Computed values

## Ba2MnH7 (Cm)
PBEsol results
bulk modulus: 41 GPa

## orthorhombic Ge2N2O (Imm2, orthorhombic), +0.8% isotropic strain within the (001) plane
r2SCAN results
volume: 14 Å³/atom
expt.: unstrained Ge2N2O (Cmc21): volume = 13.68 Å³/atom (diffraction)

## K2CdSnBr6 (R3)
HSE06 results
computed band gap: 2.5 eV

## Heusler-type Mn3Si
PBEsol results
remark: doubtful
volume: 11 Å³/atom
expt.: volume = 11.67 Å³/atom (diffraction)

## tetragonal Sr4Sb2O (I4mm, tetragonal), (001)-plane biaxial strain: +2.4%, cell clamped out of plane
TM results
remark: doubtful
energy relative to the unstrained cell: 11.63 meV/atom
mean in-plane stress, positive in tension: 2.458 GPa

## monoclinic GaBr2 (C2/m, monoclinic)
vdW-DF-cx results
volume: 32 Å³/atom

## tetragonal CuRhTi (I4mm, tetragonal)
PBEsol results
computed band gap: 0.0 eV

## rhombohedral Al2NP (R3m, rhombohedral), at 10 GPa
vdW-DF2 results
volume: 15 Å³/atom